Simulation summary

Q: What does PBE+D3(BJ) give for ordered MoSe1.5Te0.5 in P3m1 (uniaxially strained by +0.75% along [0001])?
A: The wavenumber of the lowest-lying optical phonon at the Brillouin zone centre (negative if imaginary) is 29.55 1/cm.

Q: What does PET-OMAD-S (machine-learned potential) give for CdSeO3 (cadmium selenite) in Pnma ((010) plane strained biaxially by +2.4%, remaining dimensions unchanged)?
A: The E_strain is 8.512 meV atom⁻¹ and the mean in-plane normal stress in the tension-positive convention is 3.869 GPa.

Q: What does DFT (PBEsol) give for YNi2B2C (yttrium nickel borocarbide) in I4/mmm?
A: The electronic DOS in a window of about ±0.2 eV centered on the Fermi energy is 0.454 states/eV per atom, the Drude plasma energy ħω_p averaged over directions is 4.591 eV, the bare in-plane plasma frequency ωp,ab is 4.830 eV, the c-axis unscreened plasma energy is 4.073 eV, the direction-averaged ρλ is 10.33 10⁻¹⁶ Ω m² and the bulk resistivity × MFP, basal plane is 9.364 10⁻¹⁶ Ω m².
In the lab, it shows a plasma energy of 4.25 eV (by reflectance and electron energy loss).

Q: What does PET-MAD-S 1.6 (machine-learned potential) give for Hf3Ta2NbC6 in C2/m (-1% isotropic strain within the (001) plane)?
A: The volume is 12 Å³/atom.

Q: What does DFT-LDA give for HfZrTiN3 in P3m1 (-1.6% biaxial strain in the (0001) plane)?
A: The volume is 10 Å³/atom.

Q: What does SevenNet-0 (machine-learned potential) give for Pb2HfNbO6 in P4/mmm (-1% uniaxial strain along [100])?
A: The volume is 14 Å³/atom.

Task: estimate the revPBE result for a sheet of NiSBr (+1.5% uniaxial strain along a shortest lattice vector).
Answer: E_vac − EF 5.3 eV

Q: What does optB88-vdW give for WSTe in R3m?
A: The volume is 22 Å³/atom.

Q: What does DFT (PBEsol) give for a free-standing 2D crystal of TiPtSTe3 (-1.5% equibiaxial in-plane strain)?
A: The electronic DOS in a window of about ±0.2 eV centered on the Fermi energy is 0.296 states/eV per atom, the E_strain is 4.230 meV atom⁻¹ and the mean in-plane 2D stress (positive = tensile) is -1.073 N/m.

Q: What does DFT (PBE) give for Ga3Al3As2PSb3 in P31c?
A: The crystallographic density Dx is 4.430 g/cc, the average nearest-neighbor distance is 2.502 Å, the a is 7.239 Å and the c is 13.81 Å.

Q: What does SevenNet-l3i5 (machine-learned potential) give for Ta2As3 in C2/m (remark: without LO-TO splitting)?
A: The highest optical phonon frequency at Γ is 266 1/cm.

Task: estimate the DFT (PBEsol) result for HfZrN2 in P4/nmm (+1.2% shear strain between [100] and [001]).
Answer: electronic DOS in a window of about ±0.2 eV centered on the Fermi energy 0.299 states/eV per atom, E_strain 0.695 meV atom⁻¹ and shearing stress (τ) 1.557 GPa

Task: estimate the DFT (PBE) result for MoC2 in P6222.
Answer: ΔHf 1.2 eV per atom

Q: What does DFT-LDA give for ordered Sn0.25Si0.75O2 in P3 (remark: doubtful: it includes the strain energy of another functional's geometry)?
A: The ΔHf is -2.6 eV per atom.

Task: estimate the PBE0@PBE result for ordered Ga1.5Al0.5O3 in R3.
Answer: theoretical Eg 5.4 eV
Experiment gives Ga1.5Al0.5O3 (alloy, monoclinic beta, C2/m) a band gap of 5.15 eV (film, XPS energy loss onset).

Task: estimate the PET-MAD-S 1.6 (machine-learned potential) result for ZrVCN in P4/mmm.
Answer: wavenumber of the lowest-lying optical phonon at the Brillouin zone centre (negative if imaginary) -53.46 1/cm

Q: What does GFN1-xTB (tight binding) give for Ga3NO3 in P63/m?
A: The volume is 14 Å³/atom.

Task: estimate the DFT (PBEsol) result for In5AlN6 in R3 (remark: doubtful: the gap is so narrow that the bands may be inverted).
Answer: conduction-band effective mass 0.04 mₑ

Q: What does r²SCAN+SOC give for LiScAuSn in F-43m?
A: The electronic DOS in a window of about ±0.2 eV centered on the Fermi energy is 0.502 states/eV per atom and the mean Fermi speed is 4.389 10⁵ m/s.

Task: estimate the rev-vdW-DF2 result for WC-type niobium nitride.
Answer: wavenumber of the lowest-lying optical phonon at the Brillouin zone centre (negative if imaginary) 512.6 1/cm

Q: What does DFT (PBE) give for Au2P3 in C2/m (at a pressure of 4.5 GPa)?
A: The a is 5.838 Å, the lattice parameter b is 14.45 Å, the c is 4.654 Å, the crystallographic density Dx is 8.713 g/cc, the average nearest-neighbor distance is 2.250 Å and the shortest bond length from Au to its first coordination sphere is 2.333 Å.
In the lab, Au2P3 (C2/m) shows a = 5.863, b = 14.439, c = 4.674 Å (X-ray diffraction, on the paper's own axes).

Task: estimate the DFT-LDA result for MoSSe in P-6m2 (-2% isotropic strain within the (0001) plane).
Answer: volume 18 Å³/atom

Task: estimate the DFT (PBE) result for Co3NiSi4 in R3 (-3% uniaxial strain along [1-100]).
Answer: volume 11 Å³/atom

Q: What does AM05 give for NbAs2 (niobium diarsenide) in Pa-3?
A: The volume is 21 Å³/atom.
In experiments on NbAs2 (C2/m), the volume is 18.01 Å³/atom (295 K, diffraction).

Task: estimate the EAM (force field) result for PtNi4 in R-3m (-2% isotropic strain within the (0001) plane).
Answer: E_strain 10.79 meV atom⁻¹ and mean in-plane normal stress in the tension-positive convention -7.804 GPa

Q: What does DFT (PBEsol) give for CuPt7 in Fm-3m (uniaxially strained by -1% along [110])?
A: The volume is 15 Å³/atom.
Experimentally, unstrained CuPt7 (Fm-3m) has a volume of 14.77 Å³/atom (diffraction).

Q: What does PET-OMat-S (machine-learned potential) give for InBSb2 in P3m1?
A: The bulk elastic modulus is 48 GPa.

Task: estimate the PBE+D3(BJ) result for Al2SeS in R3m (remark: without LO-TO splitting).
Answer: highest optical phonon frequency at Γ 478 1/cm

Task: estimate the CHGNet 0.3.0 (machine-learned potential) result for PtNiGe2 in P21/c (uniaxially strained by -2.4% along [001]).
Answer: volume 16 Å³/atom

Q: What does PET-OMAD-S (machine-learned potential) give for antifluorite magnesium silicide?
A: The bulk elastic modulus is 52 GPa.
In the lab, it shows a bulk modulus of 55 GPa.

Q: What does DFT (PBE) give for ordered Si0.5Ge0.5 in Pmma (+2.4% isotropic strain within the (100) plane)?
A: The E_strain is 13.31 meV atom⁻¹ and the mean in-plane normal stress in the tension-positive convention is 3.887 GPa.

Q: What does DFT (PBEsol) give for Hg3SeTe2 in I-4m2?
A: The G_Hill is 13.79 GPa, the isotropic Young's modulus in the Voigt–Reuss–Hill (VRH) scheme is 37.50 GPa, the elastic stiffness coefficient c11 is 69.37 GPa, the elastic stiffness coefficient c12 is 26.77 GPa, the elastic stiffness coefficient c13 is 39.15 GPa and the elastic stiffness coefficient c33 is 53.13 GPa.